## RhBiTe in P213, temperature: 300
Boltzmann equation in r2SCAN results
lattice thermal conductivity (κxx + κyy + κzz)/3 at 300 K (r2SCAN, BTE): 9.63 W/m·K
lowest principal lattice thermal conductivity at 300 K from the phonon Boltzmann equation with r2SCAN force constants: 9.63 W/m·K
κph anisotropy ratio (max/min, 300 K, r2SCAN-BTE): 1.00
average phonon linewidth-to-frequency ratio at 300 K from the Boltzmann transport equation with r2SCAN: 0.40 %
fraction of the phonon thermal conductivity carried by interband tunneling at 300 K (r2SCAN BTE): 0.81 %

## Ti8O5N3F8 in Pmmm
r2SCAN results
calculated density: 4.25 g cm⁻³
formation energy ΔEcp relative to the most competing phases: 39 meV per atom
E_coh per atom: 6.13 eV per atom
density of states at the Fermi energy: 0.25 per eV per atom

## PbPt4Ge6P6 in R-3
PBEsol results
calculated density: 9.07 g cm⁻³
formation energy ΔEcp relative to the most competing phases: 35 meV per atom
density of states at the Fermi energy: 0.11 per eV per atom

## SnTiRa2O6 in Fm-3m, start: HSE06, carriers: holes
G0W0 from HSE06 results
assured hole density-of-states effective mass (G0W0): 2.17 mₑ
G0W0 Fermi surface complexity factor for holes: 2.0
assured hole complexity factor (G0W0): 2.0

## Mo2Ca3O7 in Cc
r2SCAN+U results
cell volume per atom: 12.7 Å^3/atom

## chalcopyrite MgSnAs2 in I-42d, donors: 5, acceptors: 5, bias: 0.3
HSE06 with spin-orbit coupling, on the junction's k-mesh results
theoretical junction material's electronic gap including spin–orbit effects: 1.16 eV

## Ga2Se5 in C2, temperature: 900, bands: hse06, carriers: holes, doping: 19
strained cells' levels (r2SCAN, without spin-orbit coupling) results
valence-band deformation potential: 0.8 eV

## Sb8Se3S9 in P-1
HSE06+D3 results
static dielectric constant: 70.9

## Pt4Ge3SiTe4 (10-11) surface in R3
r2SCAN+rVV10 results
remark: may be polar
surface energy per unit area: 1.12 J m-2

## Ru2Ni2La2PbSrO12 in P1
r2SCAN results
E_form: -2.10 eV per atom

## IrBaSi3 (103) surface in I4mm
r2SCAN results
surface energy per unit area: 0.99 J m-2

## Ga2Sc in Imma
r2SCAN results
calculated density: 5.77 g cm⁻³
formation energy ΔEcp relative to the most competing phases: -18 meV per atom
E_coh per atom: 3.86 eV per atom
density of states at the Fermi energy: 0.51 per eV per atom

## O3-NaCoO2 in R-3m, temperature: 300
r2SCAN+U results
c-axis lattice thermal conductivity at 300 K from the Boltzmann transport equation with r2SCAN+U: 16.10 W/m·K
experimental value: thermal conductivity = 37 W/(m K) (in the basal plane, 300 K)

## LaGeSbO6 in P312, temperature: 300
r2SCAN results
phonon thermal conductivity κph in the direction where it is highest, from the Boltzmann equation with r2SCAN at 300 K: 9.64 W/m·K
isotopically pure average lattice thermal conductivity at 300 K (r2SCAN, BTE): 8.87 W/m·K
four-phonon contribution to the total scattering rate of heat-carrying phonons at 300 K (BTE, r2SCAN): 4.2 %
Λ50 at 300 K (phonon BTE, r2SCAN): 28.3 nm
κph,a (300 K, r2SCAN BTE): 9.64 W/m·K
component of the lattice thermal conductivity tensor along b at 300 K (DFT-r2SCAN, BTE): 9.64 W/m·K

## chalcopyrite CuGaTe2 in I-42d, temperature: 600, bands: hse06, carriers: electrons, doping: 19
strained cells' levels (r2SCAN, without spin-orbit coupling) results
CBM deformation potential E_def: 7.1 eV

## double perovskite TaHoEu2O6
r2SCAN results
remark: 4f moments left out
largest site-resolved magnetic moment: 6.65 μB
magnetization: 0.00 T
E(lowest non-FM order) − E(FM): -3 meV per magnetic atom

## CuTlO in I41/a, temperature: 900, bands: hse06, doping: 19
Boltzmann transport at a constant relaxation time (r2SCAN's bands fitted to HSE06's, with spin-orbit coupling) results
Seebeck coefficient at 900 K and an electron concentration of 10¹⁹ cm⁻³ in the constant relaxation time approximation: -311 μV/K
electron conductivity effective mass at 900 K and a carrier concentration of 10¹⁹ cm⁻³: 0.37 mₑ
Fermi surface complexity factor at an electron concentration of 10¹⁹ cm⁻³ and 900 K: 1.0
peak thermoelectric power factor (PF) for electrons at 900 K with a constant relaxation time of 10 fs: 13.5 μW/(cm K²)
doping-optimised n-type power factor along the most favourable axis at 900 K for a 10 fs scattering time: 16.2 μW/(cm K²)
peak σS² along the most favorable axis relative to σS² along the least favorable axis at equal n-type doping (900 K): 2.0

## Te3SeO8 in P-1
r2SCAN+D4 results
calculated density: 5.55 g cm⁻³
formation energy ΔEcp relative to the most competing phases: -5 meV per atom

## HgMg17Si9 in R3
r2SCAN results
calculated density: 2.51 g cm⁻³
E_coh per atom: 2.82 eV per atom

## Cs2FeO4 in Pnma
r2SCAN+U results
bulk elastic modulus: 26 GPa

## SnMnGeO6 in Pna21
r2SCAN+U results
E_form: -1.87 eV per atom

## NaLiB2C2 in P-3m1
r2SCAN results
cell volume per atom: 8.5 Å^3/atom

## SiB4O8 in C2, temperature: 300
r2SCAN results
lattice thermal conductivity along [001] at 300 K obtained by solving the BTE with r2SCAN force constants: 55.51 W/m·K

## UO3 (uranyl oxide) in Pm-3m
r2SCAN results
net magnetic moment μ: 0.00 μ_B/atom

## BiYO3 in P4/nmm
r2SCAN+rVV10 results
net magnetic moment μ: 0.00 μ_B/atom

## TaTiGdCaO7 in Imma
r2SCAN results
theoretical bandgap energy: 3.32 eV

## TcC in P-6m2
r2SCAN results
E_form: 0.06 eV per atom

## Sc3GeSe2 in Immm
r2SCAN+rVV10 results
E_form: -1.63 eV per atom

## LiCaMgSbTe in P3m1
r2SCAN with the gap of HSE06, with independent particles results
n_max at 532 nm: 3.22

## ZnCdHg in I4mm
r2SCAN results
bulk elastic modulus: 54 GPa

## IrSc2Ba3O9 in P-3m1
r2SCAN results
bulk elastic modulus: 138 GPa

## Mo4Nb3 (01-12) surface in R-3m
r2SCAN results
electron work function: 3.59 eV